## grossular (Ca3Al2Si3O12)
DFT (LDA) results
electronic permittivity: 3.27

## cubic perovskite potassium zinc trifluoride
DFT-PBEsol results
volume: 13 Å³ per atom
lab value: volume 13.29 Å³/atom (diffraction)

## thorium oxide selenide (space group P4/nmm)
r²SCANh results
volume: 19 Å³ per atom
lab value: volume 19.10 Å³/atom (diffraction)

## CsCl-type ruthenium monoaluminide
PBE+D3 results
isotropic shear modulus: 117 GPa
isotropic Young's modulus: 298 GPa
isotropic Poisson's ratio: 0.275
elastic constant C11: 343 GPa
elastic constant C12: 160 GPa
elastic constant C13: 160 GPa
lab value: shear modulus 106 GPa (polycrystal, experimental column of Table 8), Young's modulus 271 GPa (polycrystal, experimental column of Table 8), Poisson's ratio 0.28 (polycrystal, experimental column of Table 8)

## europium indium arsenide (EuIn2As2) (space group P6_3/mmc)
HSE06+D3 results
lattice constant a: 4.169 Å
lattice constant c: 17.688 Å
lab value: a = 4.207, c = 17.849 Å (hexagonal, single crystal, 150 K, single-crystal X-ray diffraction)

## kagome Fe3Sn2 (space group R-3m)
DFT-r2SCAN results
lattice constant a: 5.333 Å
lattice constant c: 20.008 Å
lab value: a = 5.34, c = 19.8 Å

## body-centered cubic elemental lithium
PET-OMAD, Reuss's bound at 300 K, on a structure that the potential relaxed and DFT didn't results
bulk modulus: 12 GPa
lab value: bulk modulus 13.3 GPa (single crystal, from single-crystal elastic constants)

## 1T-zirconium disulphide
revPBE+D3 results
electronic permittivity: 10.7
lab value: electronic permittivity 9.23 (CdI2 type, in the basal plane, 298 K, infrared reflectance)

## Na2ZnGe2Se6 (space group I4/mcm)
PBE0 results
calculated least direct gap: 3.28 eV

## triclinic cupric tungstate (space group P-1)
revTPSS results
elastic constant C33: 182 GPa
elastic constant C44: 71.1 GPa
elastic constant C66: 71.7 GPa

## barium diazide (space group P2_1/m)
PBE+D3 results
remark: of the electrons alone, at long wavelengths
refractive index: 1.75
birefringence: 0.331

## Ca4Al6WO16 (space group I-43m)
DFT-PBEsol results
calculated least direct gap: 3.99 eV